First-principles data

ordered Hg₀.₅Zn₀.₅S₀.₅Se₀.₅(112̄0) (space group P3m1), film thickness 8.1 Å by HSE06@PBE → theoretical band gap 2.3 eV
In₃Ni₂ (space group P3̄m1), substitutional Cd on the In site (Cd(In)) (6-fold site), substituted fraction x = 1/18 by DFT (PBE) → substitution energy 0.2 eV
ordered Cd₀.₂₅Zn₀.₇₅S₀.₅Se₀.₅ (space group P3m1), neutral Cd vacancy defect (Vac(Cd)), supercell of 32 atoms by DFT (PBE) → mean outward shift of the defect site's first shell of neighbours -0.160 Å, largest shift of a host atom 0.174 Å
Ga₃Ti, thin (100)-oriented layer, thickness ≈ 8 Å, Al substituted for the outermost Ga by DFT (PBEsol) → theoretical band gap 0.0 eV
ordered Hf₀.₅Ti₀.₅O₂ (space group Pc) by DFT (PBEsol) → theoretical band gap 2.9 eV [measured: Hf0.5Ti0.5O2 (orthorhombic, Pbcn): optical gap = 3.42 eV (film, annealed, indirect allowed transition, XPS Hf:Ti 0.38:0.62, optical absorption)]
AlGaO₃(112̄0) (space group R3c), film thickness 9.8 Å by DFT (PBEsol) → ionization potential 7.1 eV
zincblende Si₀.₅Ge₀.₅(110), hydrogen-terminated film, 7.9 Å thick by DFT-LDA → electron affinity 3.6 eV
ordered In₀.₅Al₀.₅N (space group I4̄2d), substitutional Pb on the In site (Pb(In)), +1.2% biaxial strain in the (001) plane (indexed on the ordered cell), 1 in 8 by DFT-LDA (remark: doubtful) → net spin moment of the cell 0.110 μB, largest spin moment on one atom 0.036 μB
Al₅InP₆ (space group P3m1), neutral Al vacancy defect (Vac(Al)) (site 1 of 5), supercell of 48 atoms by HSE06 hybrid DFT (remark: doubtful) → net spin moment of the cell 0.500 μB, largest spin moment on one atom 0.082 μB
Ti₄CN₃ (space group Pm3̄m), substitutional S on the C site (S(C)), substituted fraction x = 1/4 by SevenNet-0 (machine-learned potential) → substitution energy 0.6 eV
2H-WTe₂, two-dimensional structure, 1 monolayer by rev-vdW-DF2 → ionization potential 4.9 eV
KNaBr2F8 (space group I422), neutral Br vacancy, 24-atom cell by DFT (PBE) → theoretical widest gap near the Fermi level 1.568 eV, theoretical gap between filled and empty levels 0.923 eV
Ga3AsSb2 (space group I-4m2), neutral Ga vacancy (next to 4 Sb), 30-atom cell, from the pure elements by DFT (PBEsol) → defect formation energy 1.8 eV
ordered Cd₀.₅Zn₀.₅O(112̄0) (space group R3m), film thickness 5.1 Å by r2SCAN meta-GGA → theoretical smallest direct gap 1.321 eV
SiGeO4 (space group P63mc) by DFT (PBE) (remark: doubtful: the cell and its end members may not have kept one structure) → energy of mixing from SiO2 and GeO2 in the P63/mmc structure 5.218 meV/atom
Nb₃ZrB₈ (space group P6/mmm), neutral B self-interstitial (Bᵢ), supercell of 24 atoms by DFT (PBE) → density of states within about 0.4 eV of the Fermi level 0.297 states/eV per atom
Ni₂Co(0001) (space group P3̄m1), film thickness 18.0 Å by DFT-LDA → density of states within about 0.2 eV of the Fermi level 1.221 states/eV per atom, spin polarisation near the Fermi level -73.01 %, largest spin moment on one atom 1.596 μB
CoSc₃C₄ (space group Immm) by DFT (PBEsol) → density of states within about 0.2 eV of the Fermi level 0.381 states/eV per atom
Al₃Ga₃AsP₂Sb₃ (space group P31m) by PET-MAD-S 1.6+D3(BJ) (machine-learned potential) → volume 25 Å³ per atom
matlockite-type BiOI, two-dimensional structure, 1 monolayer by r2SCAN+D3(BJ) → mean distance to the nearest neighbour 2.687 Å, height between the outermost atoms 6.172 Å, lattice constant a 3.989 Å
Be(112̄0) (space group P6₃/mmc), film thickness 10.2 Å by r2SCAN meta-GGA → work function 4.0 eV [measured: Be (hcp, P63/mmc): work function = 4.98 eV]
GeSSe (space group P2/m), sheet, 4 layers by PBE+D3 → density of states within about 0.2 eV of the Fermi level 0.110 states/eV per atom
NbBaO₃ (space group P6₃/mmc), neutral H interstitial (Hᵢ), supercell of 30 atoms by DFT-LDA → largest shift of a host atom 0.222 Å
Ca₂N (space group R3̄m) by r2SCAN meta-GGA → lattice constant a 3.601 Å, lattice constant c 19.31 Å, density 2.163 g/cm³, mean distance to the nearest neighbour 2.426 Å, shortest distance between two atoms 2.426 Å [measured: a = 3.627, c = 18.972 Å (298 K, diffraction)]